Calculated properties

MoPt9 intermetallic (space group P-6m2, No. 187) (on the lattice of MoRu9) was studied in PBEsol, where its calculated VBM–CBM gap equals 0.00 eV. CaAl2 intermetallic (space group P6/mmm, No. 191) (started as P-3m1) was studied in PBE, where its calculated VBM–CBM gap equals 0.00 eV. cubic K2TeBr6 (space group Fm-3m) was studied in HSE06@PBE, where its calculated VBM–CBM gap equals 2.61 eV. Experiment gives K2TeBr6 (P21/c) an optical gap of 2.17 eV (optical). Within HSE06@PBE, ordered Sn0.25Si0.75C (space group P3m1, No. 156) is found to have a calculated VBM–CBM gap of 1.97 eV. Within PBE+D3(BJ)+U, PbZnTe2 (space group P-6m2) (at 1.5 GPa) is found to have a calculated VBM–CBM gap of 0.00 eV. rock-salt rubidium hydride was studied in HSE06@PBE, where its calculated VBM–CBM gap equals 3.82 eV. In the lab, it shows a band gap of 4.91 eV (powder, optical transmission). Within GW (G₀W₀@LDA), rock-salt calcium sulphide (+1.5% biaxial strain in the (001) plane, other dimensions held) is found to have a calculated VBM–CBM gap of 4.32 eV. Experimentally, unstrained CaS (Fm-3m) has a band gap of 4.4 eV (indirect). 4H-carborundum (space group P63mc, No. 186) (-1.2% biaxial strain in the (0001) plane) was studied in HSE06@PBE, where its calculated VBM–CBM gap equals 3.08 eV. In the lab, unstrained SiC (4H, P63mc) shows a band gap of 3.1 eV (298 K). O3-lithium cobaltate (+2% biaxial strain in the (0001) plane) was studied in PBEsol+U, where its calculated VBM–CBM gap equals 2.32 eV. Within GLLB-SC, Ca3Ga2N4 (calcium gallium nitride) (space group C2/c, No. 15) (on the lattice of Ca3Al2N4) is found to have a calculated VBM–CBM gap of 3.91 eV. RbNaCuBr4 (rubidium sodium copper bromide) (space group I-4m2, No. 119) was studied in PBEsol, where its calculated VBM–CBM gap equals 0.00 eV. manganese(II) telluride (space group I-4m2, No. 119) (at 6 GPa) was studied in RPBE, where its calculated VBM–CBM gap equals 0.79 eV. In experiments on MnTe (NiAs type, P63/mmc) at ambient pressure, the band gap is 1.3 eV (bulk crystal). Within revPBE, rhombohedral nickel subselenide (space group R32, No. 155) (-0.5% biaxial strain in the (0001) plane) is found to have a calculated VBM–CBM gap of 0.00 eV. antiperovskite Cr3GaN was studied in HSE06, where its calculated VBM–CBM gap equals 0.00 eV. AgCuHgI4 (silver copper mercury iodide) (space group P222, No. 16) was studied in GFN1-xTB (tight binding), where its calculated VBM–CBM gap equals 2.94 eV. CaAl2HfO6 (space group R32) (at 9 GPa) was studied in PBEsol, where its calculated VBM–CBM gap equals 3.97 eV.